Compound  Symmetry  Case  Theory  Remark  Result  lab value
CaAl2Te2Se2  Pnc2  on the lattice of SrAl2Te2Se2  PBE0  -  calculated minimum direct band gap 3.500 eV  -
stannite SnCdCu2Se4  -  +4.5% [001] uniaxial strain, lateral dimensions fixed  HSE06  -  calculated band gap 0.64 eV  unstrained SnCdCu2Se4 (I-42m): band gap = 0.89 eV
ScCoPdIn  F-43m  -  PBEsol  -  volume per atom 15.8 Å³ per atom  -
CaCuNiGa2  I-4m2  -  r2SCAN  -  volume per atom 17.2 Å³ per atom  -
Tl2YLaS4  P2/m  -  LDA  doubtful: it includes the strain energy of another functional's geometry  formation energy -1.54 eV/atom  -
Ta3ZrY4As4  C2/m  -  PBEsol  doubtful  DOS within ~0.4 eV of EF 0.685 states/eV per atom; E_mix (ref. YZrAs and YTaAs, both I4/mmm) 8.598 meV/atom  -
Nb3TiTa2  R-3m  -  r2SCAN  -  ρ_calc 10.52 g/cm3; average distance from each atom to its closest neighbor 2.808 Å; cell parameter a 5.288 Å; c-axis length 13.46 Å; mean distance d_avg of the 6 nearest atoms from the Ti site 2.713 Å  -
Ge2Sn4SiC  Amm2  under uniaxial strain of +0.8% in the [100] direction  r2SCAN  without LO-TO splitting  ω_max(Γ) 490 cm^-1  -